Within DFT (r2SCAN), MgBe3O4 (P-43m) is found to have a volume per atom of 8.0 Å³ per atom. Tl4AuKSe2 (No. 140) was studied in r2SCAN+rVV10, where its volume per atom equals 28.3 Å³ per atom. Fe3TaB2 (No. 191) was studied in DFT (r2SCAN), where its volume per atom equals 10.2 Å³ per atom. Within DFT (LDA), Th7Ge3 (No. 186) is found to have a volume per atom of 27.1 Å³ per atom. Within r2SCANh, TaHfInO6 (No. 2) is found to have a volume per atom of 11.5 Å³ per atom. Within DFT (PBE), YTlS2 (No. 166) is found to have a volume per atom of 26.5 Å³ per atom. Within DFT (r2SCAN), ScUO4 (C2/c) is found to have a volume per atom of 11.8 Å³ per atom. ZnFeO2 (C2/m) was studied in r2SCAN+U, where its volume per atom equals 10.0 Å³ per atom. Within r2SCAN+rVV10, BiRb4SbCl12 (No. 148) is found to have a volume per atom of 29.6 Å³ per atom. G-phase Al16Ni7Ti6 was studied in DFT (r2SCAN), where its volume per atom equals 13.9 Å³ per atom. ordered BeSe0.5S0.5 (No. 122) was studied in HSEsol, where its volume per atom equals 15.4 Å³ per atom. Within DFT (PBE), NbK3Se4 (No. 217) is found to have a volume per atom of 33.7 Å³ per atom. Within r2SCAN+U, NaSiBO4 (P-3) is found to have a volume per atom of 10.1 Å³ per atom. Experiment gives NaSiBO4 (P63) a volume of 10.25 Å³/atom (diffraction). CePbCl6 (No. 163) was studied in r2SCAN+rVV10, where its volume per atom equals 30.0 Å³ per atom. Ni2YbGe2 (No. 139) was studied in DFT (r2SCAN), where its volume per atom equals 15.9 Å³ per atom. Within r2SCAN+rVV10, Fe4CaNaP4 (No. 123) (non-spin-polarized) is found to have a volume per atom of 13.8 Å³ per atom.